V7Co6 in R-3m, (10-11) surface, 8.0 Å film / PBEsol / work function 4.5 eV
ordered BaSe0.25Te0.75 in Cmmm, Sb atom occupying a Se lattice site, 1/4 substitution / r2SCAN / lattice parameter along the a axis 9.860 Å / lattice parameter b 13.97 Å / unit cell dimension c 4.961 Å / average distance from the dopant site to its 6 nearest neighbors 3.544 Å / volume change per atom 1.281 %
Al1 B1 Ni3 Y1 in P6/mmm / HSE03 / density of states N(E) averaged over approximately EF ± 0.4 eV 0.472 states/eV per atom
Pt1 Te4 Y5(110) in I4/mmm, 6.0 Å thick film / HSE06 (remark: doubtful: it includes the strain energy of another functional's geometry) / γ_surf 0.5 J/m2
Ba1 Bi2 Mg2 in I4/mmm / PET-OMAD-S (machine-learned potential) / cell volume per atom 32 A^3/atom [experiment: Ba1 Bi2 Mg2 (P-3m1): volume = 33.63 Å³/atom (diffraction)]
Co5 Cu2 Ni1 in Pmm2 / r2SCAN / density of states N(E) averaged over approximately EF ± 0.4 eV 0.839 states/eV per atom / degree of spin polarisation around EF -66.03 % / highest spin moment of any atom 1.954 Bohr magnetons
K2SrSnBr6 in R3, Te substituting for Br (site 2 of 2), 16.7% Te / WC (remark: doubtful) / total spin magnetic moment of the cell 0.500 Bohr magnetons / highest spin moment of any atom 0.158 Bohr magnetons
ordered Sc0.2Al0.8N in Cm, Si atom occupying a N lattice site (site 4 of 5), 1/15 substitution / mTASK / total spin magnetic moment of the cell 1 Bohr magnetons / highest spin moment of any atom 0.262 Bohr magnetons
Sr2RhCoSi2 in P-4m2, neutral Sr vacancy, 24-atom cell, from the pure elements / r2SCAN / formation energy E_f 2.6 eV
Be1 Cd1 Se2(100) in Pmn2_1, 11.7 Å thick film / mTASK / electron affinity (EA) 2.5 eV
Cd6 Hg1 Te7 in P1, neutral Cd-site vacancy (site 4 of 6), 28-site supercell, all Δμ = 0 relative to the elemental phases / LDA / formation energy E_f 2.3 eV
Ca1 In1 Pd1 Pt1(110) in F-43m, 7.1 Å thick film / r2SCAN / mean NN distance 2.789 Å / height difference between the highest and lowest nuclei in the film 5.289 Å / shortest interatomic distance d_min 2.665 Å
YInSe3 in P3m1, sheet, 2 layers / rSCAN / calculated bandgap 0.0 eV
Fe2 Mo1 V1(110) in P4/mmm, 7.7 Å thick film / SCAN+rVV10 / work function 4.8 eV
Al1 As2 Ga6 P5 in Cm, neutral As-site vacancy (site 1 of 2), 42 atoms per supercell / HSE06 / average displacement of first-nearest-neighbor atoms away from the defect site -0.178 Å / maximum atomic displacement in the host lattice 0.527 Å
Ni2 Pt1(100) in C2/m, 15.4 Å thick film / r2SCAN / magnetic moment 0.7 Bohr magnetons per atom
Cl4 Cu2 K1 Li1 in I222 / LDA (remark: without LO-TO splitting) / highest Γ-point phonon frequency 386 cm-1
Ag2 Au1 Cu3 Zn8 in Pm / SG4 / density of states N(E) averaged over approximately EF ± 0.4 eV 0.245 states/eV per atom
Nb5WGa2 in P-4m2 / SevenNet-l3i5 (machine-learned potential) / transverse sound velocity vt of the polycrystalline aggregate 2.604 km/s / θD from elastic constants 337.8 K
Li2SrSnSe4 in I-42m, (100) surface, 10.5 Å film / rev-vdW-DF2 (remark: doubtful: it includes the strain energy of another functional's geometry) / γ_surf 0.5 J/m2
Cu3 Ta3 Ti1 in P-6m2 / PBEsol / density of states N(E) averaged over approximately EF ± 0.4 eV 0.915 states/eV per atom / GH 84.82 GPa / polycrystalline Young's modulus (Hill) 221.2 GPa / highest Gamma-point phonon wavenumber of the calculated cell 303.9 cm-1 / mixing energy relative to Ta4Cu3 and Ti4Cu3 in the P6/mmm structure 8.133 meV per atom / Poisson's ratio (Voigt–Reuss–Hill average) 0.304
FrAg2CuSe2 in C2/m / HISS / calculated largest energy gap near the Fermi level 3.052 eV / calculated energy gap between occupied and unoccupied states 3.052 eV
Ba2 La2 O12 W2 Zn1 in R-3 / r2SCAN / lattice parameter along the a axis 5.697 Å / unit cell dimension c 27.47 Å
Al1 Ga1 Sc1 Zn1 in Pmmm, Ta atom occupying a Sc lattice site, 1/8 substitution / r²SCAN+D3(BJ)-ATM+SOC / density of states N(E) averaged over approximately EF ± 0.4 eV 0.283 states/eV per atom